DFT results

## PrGaGe (space group I41md, #109)
DFT (r2SCAN) results
remark: 4f moments left out
net spin moment: 0.00 μB per atom
measured: saturation moment per atom = 0.9833 μB (LaPtSi-type tetragonal, single crystal, 1.7 K, isothermal magnetisation)

## Cu3TaTe4 (space group P-43m)
DFT (r2SCAN) results
net spin moment: 0.00 μB per atom

## WReSiB (space group Pmmm, #47)
DFT (r2SCAN) results
net spin moment: 0.00 μB per atom

## Hf5Sn2N4 (space group P-3m1, #164)
DFT (r2SCAN) results
net spin moment: 0.00 μB per atom

## Ir2GeTe (space group P3m1, #156)
DFT (r2SCAN) results
net spin moment: 0.00 μB per atom

## MgCu4Sn (space group F-43m)
DFT (r2SCAN) results
net spin moment: 0.00 μB per atom

## Zr5Sn2Si (space group Cmcm)
DFT (r2SCAN) results
net spin moment: 0.00 μB per atom

## Be4TeO7 (space group F-43m, #216)
DFT (r2SCAN) results
net spin moment: 0.00 μB per atom

## ScNiGa2 (space group Cmcm, #63)
DFT (r2SCAN) results
net spin moment: 0.00 μB per atom

## Ge3Ir2Te3 (space group R-3, #148)
DFT (r2SCAN) results
net spin moment: 0.00 μB per atom

## Pd5CdP (space group P4/mmm, #123)
DFT (r2SCAN) results
net spin moment: 0.00 μB per atom

## lithium zinc vanadate (space group Cmcm, #63)
DFT (r2SCAN) results
net spin moment: 0.00 μB per atom